crystal; symmetry; theory; volume per atom [Å³ per atom]; measured
LuAu3O6; C2/m; DFT (r2SCAN); 13.9; -
Th3P4-type Th3Sb4; -; DFT (r2SCAN); 30.3; volume = 29.51 Å³/atom (diffraction)